DFT results

| compound | symmetry | experimental value | theory | volume [Å³ per atom] |
|---|---|---|---|---|
| C₁₇H₁₃CoN₂Se₂ | P1̄ | - | r²SCAN+rVV10 | 10.5 |
| BaTl4 | C2/m | volume 30.98 Å³/atom (293 K, diffraction) | r²SCAN | 32.3 |
| Sc-Co compound Sc₅Co₂ | C2/c | - | r²SCAN | 19.6 |
| Y-Co-Ir compound YCoIr | Imma | - | r²SCAN | 16.8 |
| Ti-Ni-Zn compound Ti₆Ni₅Zn | C2/m | - | r²SCAN | 13.7 |
| SrPt₆B₄ (strontium platinum boride) | P3̄m1 | - | r²SCAN | 15.7 |
| TlNbCl₆ (thallium niobium chloride) | C2/c | - | r²SCAN+rVV10 | 25.7 |
| AgAmBr₆ (silver americium bromide) | C2/m | - | r²SCAN+rVV10 | 31.2 |
| Ba₂RhC₂ (barium rhodium carbide) | P3̄m1 | - | r²SCAN | 23.6 |
| FrCrN₂ (francium chromium nitride) | Fd3̄m | - | r²SCAN | 17.6 |
| Mg-Ti-Pd compound Mg₃TiPd₄ | P4/mmm | - | r²SCAN | 15.9 |
| Ag-Zn-Ga compound AgZnGa₂ | P4/mmm | - | r²SCAN | 16.6 |
| L21 Ni₂FeAl | - | - | r²SCAN | 11.6 |
| C15H17F2NO2 | P21 | - | r²SCAN+rVV10 | 8.6 |
| Rb₂TlMn₂Cl₇ (rubidium thallium manganese chloride) | I4/mmm | - | r²SCAN+U+rVV10 | 27.1 |
| Sc-Ni-Al compound ScNi₅Al₇ | Imm2 | - | r²SCAN | 13.4 |
| ScPaTe₄ (scandium protactinium telluride) | C2/m | - | r²SCAN+rVV10 | 34.3 |
| KCu2Cl4 | Fddd | - | r²SCAN+rVV10 | 23.8 |
| MnNbO₄ (manganese niobium oxide) | P2/c | - | r²SCAN+U | 11.0 |
| FeSbO₂At | P2₁/m | - | r²SCAN+rVV10 | 21.6 |
| PaHf2Se6 | C2/m | - | r²SCAN+rVV10 | 27.2 |
| Sr₂PdGa₃Ge₄ (strontium palladium gallium germanide) | P4̄m2 | - | r²SCAN | 21.0 |
| Zr-Pt-Al-Bi compound Zr₂Pt₂AlBi | I4̄2d | - | r²SCAN | 21.4 |
| Ag₃Bi₃NpS₈ (silver bismuth neptunium sulfide) | R3̄m | - | r²SCAN | 23.5 |